Task: estimate the DFT-HSE06 result for Cu2S (Cmcm).
Answer: static dielectric constant κ 9
When Cu2S (chalcocite, P21/c) is measured, the static permittivity is 16.72 (298 K, real part at 2.45 GHz, lossy mineral sample, open-ended coaxial line).

Q: What does r²SCAN+rVV10 give for ordered Cs0.4K1.6UO4 (I4/m)?
A: The static dielectric constant κ is 12.

Q: What does r²SCAN+rVV10 give for K2PtSe2 (Immm)?
A: The static dielectric constant κ is 9.

Q: What does DFT-r2SCAN give for Rb2TiF6 (P-3m1)?
A: The static dielectric constant κ is 7.

Q: What does r²SCAN+rVV10 give for K2NiF4-type K2MgF4?
A: The static dielectric constant κ is 6.

Q: What does DFT-r2SCAN give for NaBO2 (R-3c)?
A: The static dielectric constant κ is 7.

Q: What does DFT-HSE06 give for tetragonal BaC2 (I4/mmm)?
A: The static dielectric constant κ is 11.

Q: What does DFT-r2SCAN give for Cs2InF5 (P4/mmm)?
A: The static dielectric constant κ is 7.

Task: estimate the r²SCAN+rVV10 result for Na2PtS2 (Cmc21).
Answer: static dielectric constant κ 10

Task: estimate the r²SCAN+rVV10 result for GeS (P213).
Answer: static dielectric constant κ 16
In the lab, GeS (Pnma) shows a static permittivity of 25.1 (along c).

Task: estimate the r²SCAN+rVV10 result for Zn2NBr (Pna21).
Answer: static dielectric constant κ 15

Task: estimate the DFT-r2SCAN result for RbLiHfTe3 (Cmcm).
Answer: static dielectric constant κ 44

Task: estimate the r²SCAN+rVV10 result for BaGeP2S6 (P21).
Answer: static dielectric constant κ 11

Q: What does r²SCAN+D4 give for VCO4 (Cmm2)?
A: The static dielectric constant κ is 20.

Q: What does r²SCAN+rVV10 give for Li2BeSe2 (Ibam)?
A: The static dielectric constant κ is 8.

Task: estimate the DFT-r2SCAN result for LiV2ReO9 (P-3m1).
Answer: static dielectric constant κ 7

Q: What does r²SCAN+rVV10 give for Pb2SnClF5 (Cm)?
A: The static dielectric constant κ is 50.

Task: estimate the DFT-r2SCAN result for wadeite-type K2Si4O9.
Answer: static dielectric constant κ 7

Q: What does r²SCAN+rVV10 give for HfClF3 (P21/m)?
A: The static dielectric constant κ is 7.

Q: What does DFT-r2SCAN give for NaSnP (P63mc)?
A: The static dielectric constant κ is 14.

Task: estimate the DFT-PBEsol result for Hf3Cl10 (P-1).
Answer: static dielectric constant κ 6

Task: estimate the DFT-HSE06 result for LuTiNbO6 (Cm).
Answer: static dielectric constant κ 23

Task: estimate the r²SCAN+rVV10 result for ordered Sn0.5Ge0.5Te (R3m).
Answer: static dielectric constant κ 30

Task: estimate the r²SCAN+rVV10 result for SnICl (P21/m).
Answer: static dielectric constant κ 39

Q: What does r²SCAN+D4 give for ZrCl3 (P-62m)?
A: The static dielectric constant κ is 10.

Task: estimate the r²SCAN+rVV10 result for NbSe2I2 (C2/m).
Answer: static dielectric constant κ 8

Q: What does DFT-r2SCAN give for La13Sc11O36 (P-1)?
A: The static dielectric constant κ is 34.

Q: What does DFT-r2SCAN give for Ac2Ge3O9 (I23)?
A: The static dielectric constant κ is 14.

Q: What does r²SCAN+rVV10 give for ThSnO3 (P4/nmm)?
A: The static dielectric constant κ is 22.

Task: estimate the r²SCAN+D4 result for Hf(CN2)2 (C2/m).
Answer: static dielectric constant κ 15

Q: What does r²SCAN+rVV10 give for AgSb2Se3Br (C2/m)?
A: The static dielectric constant κ is 74.

Task: estimate the DFT-HSE06 result for NaBi(CO3)2 (C2/c).
Answer: static dielectric constant κ 13